First-principles data

When orthorhombic SiCl$_2$F$_3$I (#64) (P = 0.5 GPa) is calculated with rVV10, the reciprocal of the direction-averaged inverse hole effective mass is 1.251 m₀.

When monoclinic In$_2$AlGaS$_4$ (#5) (C2 configuration, 33% heteroatomic pairs) is calculated with GGA-PBEsol, the cell volume per atom is 23.1 A^3/atom.

We ran N12 on hexagonal LaSi$_4$C$_4$ (#187) and found that its electronic DOS in a window of about ±0.2 eV centered on the Fermi energy is 0.357 states/eV per atom.

We ran PET-OMat-S (machine-learned potential) on orthorhombic W$_2$Ru$_5$Al (#38) and found that its Voigt–Reuss–Hill shear modulus is 82.34 GPa, its VRH-averaged elastic modulus E is 223.8 GPa, its Hill-averaged Poisson ratio is 0.359, its longitudinal acoustic velocity (polycrystalline average) is 5.377 km s⁻¹, its v$_t$ (polycrystal) is 2.521 km s⁻¹ and its θ$_D$ from the mean sound velocity is 347.1 K.

When monoclinic HfSn$_2$TiS$_8$ (#12) is calculated with GGA-PBEsol, the cell volume per atom is 22.0 A^3/atom.

We ran HSE on tetragonal ZrSiO$_4$ (zirconium(IV) silicate) (#141) ((110) plane strained biaxially by +2%, remaining dimensions unchanged) and found that its calculated minimum direct band gap is 6.538 eV, its energy relative to the unstrained structure is 13.56 meV/atom and its average in-plane stress (σ$_{xx}$ + σ$_{yy}$)/2 (tensile > 0) is 10.09 GPa.

We ran r²SCAN on trigonal Hg$_3$Be$_5$S$_7$Se (#156) (biaxially strained by +2.4% in the (10$\bar{1}$0) plane) and found that its energy relative to the unstrained structure is 10.09 meV/atom and its average in-plane stress (σ$_{xx}$ + σ$_{yy}$)/2 (tensile > 0) is 3.602 GPa.

We ran DFT-LDA on HfVSnS6 (P3m1) (spins ferromagnetic) and found that its net spin moment is 0.11 μB per atom.

We ran DFT-LDA on tetragonal BaMg$_2$LaMn (#123) and found that its net spin moment is 0.21 μB per atom.

We ran GGA-PBEsol on tetragonal AgYTe$_2$ (#122) and found that its effective mass of electrons is 1.02 m₀.

We ran r²SCAN on orthorhombic GeBi$_2$S$_2$Te$_2$ (#25) and found that its mass density is 6.119 g/cm3, its mean NN distance is 2.651 Å, its cell parameter a is 5.839 Å, its b is 6.056 Å, its lattice parameter c is 12.43 Å and its average first-shell bond length around the Bi site is 3.033 Å.

We ran TASK on RbVBr6 (F-43m) (remark: doubtful) and found that its reciprocal of the direction-averaged inverse hole effective mass is 1.695 m₀.

We ran r²SCAN on rhombohedral Ag$_6$AsPO$_8$ (#146) (biaxially strained by -4.5% in the (10$\bar{1}$0) plane) (remark: doubtful: the cells may differ in a second way, such as a distortion that only some of them made, so their differences needn't come from the stated change) and found that its effective mass of electrons is 0.40 m₀.

When cubic Li$_4$HF$_3$ (#221) (ε_[111] = -0.75%, uniaxial) is calculated with WC, the reciprocal of the direction-averaged inverse hole effective mass is 2.078 m₀, the energy relative to the unstrained structure is 0.183 meV/atom and the uniaxial stress (tension positive) is -0.977 GPa.

We ran HSE on NbAs (I41md) (-0.75% uniaxial strain along [110]) and found that its energy relative to the unstrained structure is 1.133 meV/atom and its uniaxial stress (tension positive) is -2.833 GPa.

We ran PBEsol+SOC on hexagonal YNiGe (#194) and found that its calculated E$_g$ is 0.00 eV.

When rhombohedral Al$_6$Si$_5$ (#167) is calculated with vdW-DF3-opt2, the reciprocal of the direction-averaged inverse hole effective mass is 0.356 m₀.

We ran WC on rhombohedral InBiS$_2$ (#166) (biaxially strained by +1.6% in the (0001) plane) and found that its electronic DOS in a window of about ±0.2 eV centered on the Fermi energy is 0.149 states/eV per atom, its energy relative to the unstrained structure is 4.560 meV/atom and its average in-plane stress (σ$_{xx}$ + σ$_{yy}$)/2 (tensile > 0) is 1.699 GPa.

We ran mBEEF on AgSmSe2 (R-3m) and found that its net spin moment is 1.25 μB per atom.

We ran PET-OMAD-S+D3(BJ) (machine-learned potential) on rhombohedral Cd$_3$Zn$_2$Se$_4$Te (#160) and found that its second-order elastic constant C$_{44}$ is 14.65 GPa, its Hill-averaged Poisson ratio is 0.364, its longitudinal acoustic velocity (polycrystalline average) is 3.663 km s⁻¹, its v$_t$ (polycrystal) is 1.696 km s⁻¹ and its θ$_D$ from the mean sound velocity is 192.0 K.

We ran HSE06+D3(BJ) on triclinic CH$_8$N$_4$O$_4$Se (#2) (remark: doubtful: it includes the strain energy of another functional's geometry) and found that its enthalpy of formation is -0.49 eV/atom.

When rutile vanadium(IV) oxide (#136) is calculated with PBEsol+SOC (remark: doubtful: it includes the strain energy of another functional's geometry), the E − E$_{fluorite}$ is -299.6 meV/atom.

Experimentally, unstrained PbHfS3 (Pnma) has a volume of 23.40 Å³/atom (diffraction). When PbHfS3 (R3c) (-1.6% biaxial strain in the (0001) plane) is calculated with GGA-PBEsol, the cell volume per atom is 23.0 A^3/atom.

We ran SOGGA11 on hexagonal NaICl$_2$ (#194) and found that its bulk elastic modulus is 14 GPa.

We ran r2SCAN+D3(BJ) on monoclinic C$_4$Se$_6$ (#14) and found that its cell volume per atom is 22.2 A^3/atom.

As measured, unstrained Mg2PN3 (Cmc21) has a band gap of 5.3 eV (powder, N K-edge X-ray emission and absorption spectroscopy). When wurtzite-derived Mg$_2$PN$_3$ (+2.4% axial strain along [010] at fixed cross-section) is calculated with HSE, the calculated E$_g$ is 4.87 eV.

When orthorhombic Cd$_3$Hg$_2$Se$_4$Te (#44) is calculated with GW (G₀W₀@HSE06), the calculated minimum direct band gap is 0.697 eV.

When trigonal CoNiIr (#156) is calculated with SevenNet-0 (machine-learned potential), the Voigt–Reuss–Hill shear modulus is 74.41 GPa, the VRH-averaged elastic modulus E is 204.3 GPa, the second-order elastic constant C$_{11}$ is 425.7 GPa, the second-order elastic constant C$_{12}$ is 239.8 GPa, the second-order elastic constant C$_{13}$ is 181.6 GPa and the second-order elastic constant C$_{33}$ is 366.3 GPa.

When tetragonal Pb$_4$CdS$_3$Se$_2$ (#139) is calculated with GGA-PBEsol, the lowest ω$_{opt}$(Γ) (< 0 if imaginary) is -71.34 cm⁻¹, the photon energy at which the absorption coefficient reaches 10 μm⁻¹ is 1.425 eV, the reflectance at 589 nm is 50.18 %, the refractive index at a wavelength of 589 nm is 5.236, the extinction coefficient κ (λ = 589 nm) is 1.775 and the refractive index at a wavelength of 193 nm is 1.104.

We ran GGA-PBEsol on rhombohedral CsBiS$_2$ (#160) (cell parameters taken from RbBiS$_2$) and found that its mean NN distance is 2.936 Å and its average nearest-neighbor distance at the 6-coordinate Cs site is 3.329 Å.

When tetragonal Cs$_2$Cd$_2$SbBi (#99) is calculated with HSE, the calculated E$_g$ is 0.00 eV.

When tetragonal Sc$_4$ZrFe$_5$ (#123) is calculated with HSEsol, the calculated E$_g$ is 0.00 eV.